{"formula": "Co5Al", "sg": "P-62m", "xc": "r2SCAN meta-GGA", "C11 [GPa]": 317, "C12 [GPa]": 191, "C13 [GPa]": 107, "C33 [GPa]": 381, "C44 [GPa]": 73.4}
{"formula": "Cs2Ag2Br5", "sg": "P4/mmm", "xc": "r2SCAN+rVV10", "abs. cross section per particle volume (small sphere in water, 400–700 nm) [μm²/μm³]": 3.6, "abs. cross section per particle volume (small sphere in water, 700–1350 nm) [μm²/μm³]": 20}
{"formula": "Sc3PtAuIn3", "sg": "P-6, hexagonal", "xc": "r2SCAN meta-GGA", "calculated energy band gap [eV]": 0.00}
{"formula": "Mo2Ir3B5", "sg": "Imm2, orthorhombic", "xc": "r2SCAN meta-GGA", "mean net atomic charge of Mo from Bader analysis [e]": 1.12, "mean net atomic charge of Ir from Bader analysis [e]": -0.48, "mean net atomic charge of B from Bader analysis [e]": -0.16}
{"formula": "Cs2Ag2HfTe4", "sg": "C222", "xc": "r2SCAN+rVV10", "average atomic basin volume of cesium from Bader analysis [Å³]": 38.9, "average atomic basin volume of silver from Bader analysis [Å³]": 24.5, "average atomic basin volume of hafnium from Bader analysis [Å³]": 16.7, "average atomic basin volume of tellurium from Bader analysis [Å³]": 45.3}
{"formula": "Sr2LaAg6", "sg": "P6/mmm, hexagonal", "xc": "r2SCAN meta-GGA", "remark": "metallic, and in good metals electrons carry most of the heat", "K/G": 2.83, "longitudinal wave velocity [km s⁻¹]": 3.21, "transverse sound velocity [km s⁻¹]": 1.57, "average elastic wave velocity v_m [km s⁻¹]": 1.77, "θ_Debye [K]": 178, "minimum lattice thermal conductivity [W/mK]": 0.40}
{"formula": "La5PtTe4", "sg": "I4/mmm, tetragonal", "xc": "r2SCAN+rVV10", "worst-axis ρ_0λ [×10⁻¹⁶ Ω m²]": 50.4}
{"formula": "Sc4Pt3Al16", "sg": "P4/mmm, tetragonal", "xc": "r2SCAN meta-GGA", "remark": "metallic, and in good metals electrons carry most of the heat", "K/G": 1.87, "longitudinal wave velocity [km s⁻¹]": 6.12, "transverse sound velocity [km s⁻¹]": 3.42, "average elastic wave velocity v_m [km s⁻¹]": 3.81, "θ_Debye [K]": 438, "minimum lattice thermal conductivity [W/mK]": 1.1}
{"formula": "La2Au3", "sg": "Cmcm, orthorhombic", "xc": "r2SCAN meta-GGA", "shortest Au–Au bond length [Å]": 2.73, "nearest-neighbour bond length d(La–Au) [Å]": 3.07}
{"formula": "Pb8Y6OF32", "sg": "R-3, rhombohedral", "xc": "r2SCAN meta-GGA", "cell volume per atom [Å3/atom]": 14.6, "lab value": "volume = 14.33 Å³/atom (diffraction)"}
{"formula": "Zr4In2CP", "sg": "P-3m1", "xc": "r2SCAN meta-GGA", "cell volume per atom [Å3/atom]": 19.9}
{"formula": "CuN4S4Cl2", "sg": "Pnma, orthorhombic", "xc": "r2SCAN+rVV10", "electron effective mass m* [m_e]": 19.00}
{"formula": "V5Mo4Cr2", "sg": "P-1, triclinic", "xc": "r2SCAN meta-GGA", "worst-axis ρ_0λ [×10⁻¹⁶ Ω m²]": 15.2}
{"formula": "K2PaOsO6", "sg": "Fm-3m, cubic", "xc": "r2SCAN meta-GGA", "electron density-of-states effective mass [m_e]": 2.3, "CB effective density of states at 300 K [cm^-3]": 8.6e+19, "energy distance to the next-lowest conduction band with the same spin orientation [eV]": 0.44, "m_h [m_e]": 1.2, "m_dh* [m_e]": 2.5, "effective density of states in the valence band at 300 K [cm^-3]": 1e+20}
{"formula": "Ti3PtC2", "sg": "P63/mmc", "xc": "r2SCAN meta-GGA", "cell volume per atom [Å3/atom]": 12.1}
{"formula": "LiLa2CrO6", "sg": "P-1, triclinic", "xc": "r2SCAN+U", "saturation magnetisation μ_0M_s [T]": 0.084}